First-principles data

Crystal & Space group & System & Theory & Result & measured \\
\hline
wakefieldite (YVO$_4$) & - & substitutional Lu on the Y site (Lu$_{\mathrm{Y}}$), 1/6 substitution & optB88-vdW & calculated largest gap near E$_F$ 2.986 eV; calculated HOMO-LUMO energy gap ΔE$_{HL}$ 2.986 eV & undoped YVO4 (zircon, I41/amd): band gap = 3.8 eV (single crystal, optical absorption and reflectance) \\
GaAl$_5$As$_6$ & C222, orthorhombic & substitutional B on the Al site (B$_{\mathrm{Al}}$) (site 1 of 3), 1/10 substitution & evGW0@r2SCAN & calculated largest gap near E$_F$ 1.680 eV; calculated HOMO-LUMO energy gap ΔE$_{HL}$ 1.680 eV & - \\
CdZnSnSe$_4$ & I-4, tetragonal & neutral Sn vacancy (V$_{\mathrm{Sn}}$), 35-atom host supercell & r2SCAN & calculated largest gap near E$_F$ 0.651 eV; calculated HOMO-LUMO energy gap ΔE$_{HL}$ 0.352 eV & - \\
Al$_6$P$_5$As & C222, orthorhombic & substitutional Hg on the Al site (Hg$_{\mathrm{Al}}$) (next to 1 As and 3 P), 1/24 substitution & HSE06 & calculated largest gap near E$_F$ 1.942 eV; calculated HOMO-LUMO energy gap ΔE$_{HL}$ 0.000 eV & - \\
Sc$_2$I$_3$ & C2/m, monoclinic & neutral Sc vacancy (V$_{\mathrm{Sc}}$) (4-fold site), 30-atom host supercell & HISS & calculated largest gap near E$_F$ 0.668 eV; calculated HOMO-LUMO energy gap ΔE$_{HL}$ 0.668 eV; net μ$_{spin}$ per cell 3 μ_B; maximum local spin moment 0.341 μ_B & - \\
InGa$_2$As$_3$ & P1, triclinic & neutral As vacancy (V$_{\mathrm{As}}$) (site 3 of 4), 36-atom host supercell & r2SCAN & calculated largest gap near E$_F$ 0.481 eV; calculated HOMO-LUMO energy gap ΔE$_{HL}$ 0.000 eV & - \\
ScInN$_2$ & R3m, rhombohedral & substitutional O on the N site (O$_{\mathrm{N}}$) (site 2 of 8), 1/24 substitution & TASK & calculated largest gap near E$_F$ 1.618 eV; calculated HOMO-LUMO energy gap ΔE$_{HL}$ 0.000 eV & - \\
rhombohedral SrUO$_4$ & - & substitutional S on the O site (S$_{\mathrm{O}}$) (10-fold site), x_S = 6.25% & r2SCAN & calculated largest gap near E$_F$ 1.926 eV; calculated HOMO-LUMO energy gap ΔE$_{HL}$ 1.926 eV & - \\